Calculated properties

Calculations on Pb4SnSe4Te (space group R3m, #160) with DFT-LDA yield a computed band gap of 0.17 eV. Experiment gives Pb4SnSe4Te (alloy, Fm-3m) a band gap of 0.14 eV (300 K, handbook value).

With SevenNet-0 (machine-learned potential), we obtain for Mg4NSbBr2 (space group I-4m2) a lowest optical phonon frequency at Γ (imaginary shown as negative) of -318.4 1/cm.

Calculations on a two-dimensional crystal of HgNiCl4 with r2SCAN+rVV10 yield an electron affinity χ of 5.07 eV.

With DFT (PBE), we obtain for MgHgZnTe3 (space group C222_1, #20) (remark: doubtful: it includes the strain energy of another functional's geometry) a total-energy difference E − E(ordered Imm2) of 0.638 meV per atom.

With PBE+D3(BJ), we obtain for Bi2SbTe3 (space group P3m1, #156) (+2.4% uniaxial strain parallel to [1-100]) a mean strain normal to the load axis of -0.785 %.

With LDA (VWN), we obtain for lead zirconium oxide (space group Pm-3m, #221) (under 5 GPa) a reciprocal of the direction-averaged inverse hole effective mass of 0.433 m0.

Calculations on Pb2ZrTiO6 (space group Imm2) with LDA+U yield a cell volume per atom of 13.0 Å^3/atom.

Calculations on Cd5Ga3 (space group Pmmm, #47) (+1% (010) biaxial strain) with DFT (PBEsol) yield an average in-plane normal stress (+ tensile, − compressive) of 0.968 GPa.